Comparing methods with experiment: volume

Pr2CuO4 (I4/mmm). Calculations give 14.26 Å³/atom with CHGNet 0.3.0 (machine-learned potential), 12.41 Å³/atom with LDA, 12.79 Å³/atom with PBEsol, 14.22 Å³/atom with PET-OMat-S (machine-learned potential) and 13.27 Å³/atom with r²SCAN. Experiment gives 13.69 Å³/atom (diffraction).

RbNa3SnO4 (I41/a). Calculations give 16.98 Å³/atom with r²SCAN. In the lab it is 17.18 Å³/atom (diffraction).

C9H10BrNO (Cc). Calculations give 10.15 Å³/atom with r2SCAN+rVV10. In the lab it is 10.74 Å³/atom (173 K, diffraction).

C34H24S2 (C2/c). Calculations give 9.154 Å³/atom with LDA, 9.819 Å³/atom with r2SCAN+D4, 9.785 Å³/atom with rVV10, 9.56 Å³/atom with SCAN+rVV10 and 9.795 Å³/atom with HSE06+D3(BJ). Measurements give 10.10 Å³/atom (93 K, diffraction).

C6H16Cl2GeP2 (C2/c). Calculations give 10.44 Å³/atom with r2SCAN+rVV10. Experiment gives 10.77 Å³/atom (120 K, diffraction).

RbSbB2O6 (Cc). Calculations give 13.43 Å³/atom with PBE and 12.82 Å³/atom with r²SCAN. In the lab it is 12.67 Å³/atom (293 K, diffraction).

Mn6Ni16As7 (Fm-3m). Calculations give 12.52 Å³/atom with PBE and 12.32 Å³/atom with r²SCAN. Measurements give 12.77 Å³/atom (diffraction).

C5H7NO (P21/c). Calculations give 8.38 Å³/atom with r2SCAN+rVV10. Experiment gives 8.76 Å³/atom (103 K, diffraction).